formula  space group  case  method  remark  highest phonon wavenumber at q = 0 (without LO–TO splitting) [cm⁻¹]  experiment
tetragonal Ti₂VCu  P4₂/mmc, tetragonal  -  DFT-PBEsol  without LO-TO splitting  345  -
tetragonal CsCl₂  I4/mmm, tetragonal  uniaxial strain ∥ [100]: -1.5%  DFT-PBEsol  without LO-TO splitting  345  -
tetragonal Cu₂GaBS₄  I-4, tetragonal  uniaxially strained by +4.5% along [100], zero transverse strain  PET-OMAD-S+D3(BJ) (machine-learned potential)  without LO-TO splitting  599  -
tetragonal ZnIn₂SnAs₄  I-42m, tetragonal  -  DFT-PBEsol  without LO-TO splitting  228  -
B1 InN  -  -2.4% equibiaxial strain in (110), other strain components zero  PET-OMAD-S (machine-learned potential)  without LO-TO splitting  368  InN (F-43m): highest zone-centre phonon 457 cm⁻¹ (film, Raman scattering)
cubic Sn₄O  Pm-3m, cubic  -  DFT-r2SCAN  without LO-TO splitting  81  -
A15 Cr₃Si  -  -3.6% equibiaxial strain in (001), other strain components zero  DFT-r2SCAN  without LO-TO splitting  502  -
tetragonal CsRbCaCl₄  I4mm, tetragonal  -2.4% equibiaxial strain in (001)  DFT-r2SCAN  without LO-TO splitting  339  -
tetragonal BaPtPb₃  I4mm, tetragonal  -  DFT-HSE06  without LO-TO splitting  130  -
MgSeO4  I-4  -0.75% biaxial strain in the (001) plane  DFT-PBEsol  without LO-TO splitting  885  -
hexagonal W₄GaC₂As  P-6m2, hexagonal  -  DFT-PBEsol  without LO-TO splitting  647  -
orthorhombic TiRuAgPt  Pmmm, orthorhombic  -  MACE-MPA-0 (machine-learned potential)  without LO-TO splitting  227  -